Computed values

* La2Te2S (No. 166), (0001) in-plane biaxial strain of +3%: MACE-MPA-0+D3(BJ) (machine-learned potential) mean atomic volume 35 Å³ per atom
* CaW2O6 (No. 162): vdW-DF2 (remark: doubtful: it relaxed to a cell whose proportions differ from the given one's by over 8%) formation enthalpy -2.6 eV/atom
* RbYbS2 (P63/mmc): DFT-PBEsol mean atomic volume 25 Å³ per atom [expt.: RbYbS2 (R-3m): volume = 26.11 Å³/atom (293 K, diffraction)]
* Hf3Pt2NiGe3 (No. 156): PET-OMat-S+D3(BJ) (machine-learned potential) bulk modulus B 152 GPa
* CsHg2GaTe4 (No. 23), using the CsHg2InTe4 cell parameters: PET-OMat-S (machine-learned potential) Voigt–Reuss–Hill shear modulus 3.97 GPa, Young's modulus (Voigt–Reuss–Hill average) 9.96 GPa, VRH Poisson's ratio 0.255, polycrystalline longitudinal elastic wave velocity vl 1.518 km s⁻¹, polycrystalline transverse sound velocity 0.871 km s⁻¹, elastic-constant Debye temperature TD 81.46 K
* Ta2Nb2C5 (No. 8), (001) in-plane biaxial strain of +1.2%: TM calculated bandgap 0.0 eV
* ordered In0.8Ga0.2P0.2As0.8 (No. 44): DFT-r2SCAN mean atomic volume 27 Å³ per atom
* Sc2Ag2Cu2MgIn (No. 115): DFT-r2SCAN (remark: doubtful: the k-mesh, or the interpolation on it, may be too coarse) lattice parameter a 4.606 Å, cell length c 6.637 Å
* NaCa2AlSe4 (I-42m): DFT-PBEsol mean atomic volume 28 Å³ per atom
* Ba2ScO4 (No. 139): SevenNet-l3i5 (machine-learned potential) formation enthalpy -2.8 eV/atom
* C4H12F2CuN20 (No. 104): PBEsol+SOC maximum atom-resolved spin moment 0.614 μ_B, largest orbital moment magnitude on any atom 0.090 μ_B
* Ge2Si2C (Imm2), -3.6% biaxial strain in the (100) plane, other dimensions held: PET-OMat-S (machine-learned potential) strain-induced change in total energy 35.77 meV per atom, average in-plane stress (σxx + σyy)/2 (tensile > 0) -9.844 GPa